| Crystal | Symmetry | System | lab value | Theory | Remark | Result |
|---|---|---|---|---|---|---|
| hexagonal cobalt gold copper antimonide Co2Au2CuSb | P-6m2, no. 187 | - | - | hybrid DFT (HSE06) | - | density of states within about 0.2 eV of the Fermi level 0.217 states/eV per atom; spin polarisation near the Fermi level -27.60 %; largest spin moment on one atom 1.992 μB |
| cubic Kr | Im-3m, no. 229 | - | - | PET-OMat-S+D3(BJ) (machine-learned potential) | - | volume 52.2 Å³ per atom |
| monoclinic Al8N4P2SbAs | Cm, no. 8 | - | - | HSEsol | - | density of states within about 0.4 eV of the Fermi level 0.139 states/eV per atom |
| rhombohedral intermetallic ZrRh4Ga3 | R-3m, no. 166 | ε_biax = -2% in the (0001) plane | - | DFT (r2SCAN) | - | density of states within about 0.2 eV of the Fermi level 0.483 states/eV per atom; energy relative to the unstrained cell 11.07 meV/atom; mean in-plane stress, positive in tension -5.909 GPa |
| trigonal ordered Al0.5In0.5SiTe3 | P312, no. 149 | - | - | HSE06+D3 | - | calculated band gap 1.19 eV |
| NaTl2TaSe4 | I-42m | - | - | DFT (PBEsol) | - | density 6.869 g/cm³; mean distance to the nearest neighbour 2.677 Å; lattice constant a 7.893 Å; lattice constant c 7.207 Å; mean distance from the Na site to its 14 nearest neighbours 3.597 Å |
| Y2FeCoGe4 | C2 | - | - | hybrid DFT (HSE06) | - | density of states within about 0.4 eV of the Fermi level 0.457 states/eV per atom |
| tetragonal cadmium selenide CdSe | P42/mnm, no. 136 | (100) biaxial strain, ε∥ = +4.5%, ε⊥ = 0 | unstrained CdSe (hexagonal, P63mc): band gap 1.7 eV | hybrid DFT (HSE06) | - | calculated band gap 1.34 eV |
| tetragonal iron gallium oxide FeGaO4 | I41md, no. 109 | ε_biax = +0.8% in the (001) plane | - | DFT (PBEsol) | - | net magnetic moment 0.00 μB per atom |
| rhombohedral In2Ga5P6Sb | R3m, no. 160 | ε_biax = +0.75% in the (0001) plane | - | GW (G0W0@r2SCAN) | - | calculated band gap 0.90 eV |
| rhombohedral Al7P2AsSb4 | R3m, no. 160 | - | - | DFT (r2SCAN) | - | volume 25.8 Å³ per atom |
| tetragonal intermetallic TiCr5Al2 | P-4m2, no. 115 | - | - | DFT (r2SCAN) | - | density 6.021 g/cm³; lattice constant a 4.644 Å; lattice constant c 4.626 Å; mean distance from the Al site to its 12 nearest neighbours 2.593 Å |
| Mn5Si2 | C2/m | - | - | DFT (PBEsol) | - | calculated band gap 0.00 eV |
| orthorhombic intermetallic TiNbCo5Ni | Pmm2, no. 25 | - | - | MS1 | doubtful | net magnetic moment 0.45 μB per atom |
| CaMg2CdTe3Se | C2/m | - | - | hybrid DFT (HSE06) | - | volume 27.0 Å³ per atom |
| tetragonal tungsten germanide W5Ge3 | I4/mcm, no. 140 | ε_biax = -1% in the (001) plane | - | MACE-MPA-0 (machine-learned potential) | - | volume 14.8 Å³ per atom |
| rhombohedral lanthanum iron bismuth oxide LaFe2BiO6 | R-3, no. 148 | - | - | DFT (LDA) | not the ground state; doubtful: it includes the strain energy of another functional's geometry | formation energy -1.80 eV per atom |
| tetragonal intermetallic SrPbBi2 | P4/mmm, no. 123 | - | - | TM | - | formation energy -0.49 eV per atom |
| tetragonal sodium bismuth titanium oxide NaBiTi2O6 | P4mm, no. 99 | - | - | hybrid DFT (HSE06) | - | formation energy -2.51 eV per atom |
| trigonal manganese tantalum niobium oxide Mn4TaNbO9 | P3c1, no. 158 | cell parameters taken from Mg4TaNbO9 | - | DFT (r2SCAN) | - | mean distance to the nearest neighbour 1.955 Å; mean distance from the Mn site to its 6 nearest neighbours 2.117 Å |
| rhombohedral Zn3Al2S5Se | R3, no. 146 | - | - | TASK | - | hole mass (harmonic mean over directions) 1.343 m_e; median energy of the optical transitions 8.104 eV |
| trigonal VW3Se5Te3 | P3m1, no. 156 | - | - | PBEsol+DMFT | - | largest lasting moment of a d shell in the paramagnet 1.102 μB; largest instantaneous moment of a d shell 2.171 μB; mass enhancement of the quasiparticles 1.725 |
| Na2MgC2O6 | R-3 | - | volume 10.52 Å³/atom (diffraction) | DFT (r2SCAN) | - | volume 10.3 Å³ per atom |
| hexagonal lanthanum zinc germanide LaZnGe | P63/mmc, no. 194 | - | - | PET-OMAD-S (machine-learned potential) | - | formation energy -0.69 eV per atom |
| cubic yttrium gallium hydride YGaH6 | Fm-3m, no. 225 | - | - | HSE06+BSE | - | binding energy of the lowest direct exciton 0.836 eV; energy of the lowest bright exciton 3.203 eV; refractive index at 589 nm with excitons 2.389 |
| trigonal zinc tin chloride ZnSnCl6 | P-3, no. 147 | - | - | PET-MAD-S 1.6+D3(BJ) (machine-learned potential) | - | volume 23.7 Å³ per atom |
| cubic intermetallic EuRh2 | Fd-3m, no. 227 | - | - | DFT (r2SCAN) | - | density of states within about 0.2 eV of the Fermi level 2.271 states/eV per atom; spin polarisation near the Fermi level 78.00 %; largest spin moment on one atom 6.426 μB |
| tetragonal SiGe4C3 | I-42m, no. 121 | ε_biax = +1.5% in the (100) plane | - | DFT (r2SCAN) | - | volume 14.4 Å³ per atom |
| orthorhombic titanium cobalt ruthenium germanide Ti2CoRuGe2 | Pmc21, no. 26 | - | - | r2SCAN+rVV10 | - | formation energy -0.61 eV per atom |
| tetragonal HfAuSiAs | P4/nmm, no. 129 | - | - | SOGGA | - | density of states within about 0.2 eV of the Fermi level 0.202 states/eV per atom |
| Hf6NO | P-3 | - | - | MACE-MPA-0 (machine-learned potential) | - | bulk modulus 168 GPa |
| orthorhombic Zr2I5F | Amm2, no. 38 | - | - | DFT (LDA) | - | density of states within about 0.2 eV of the Fermi level 0.268 states/eV per atom |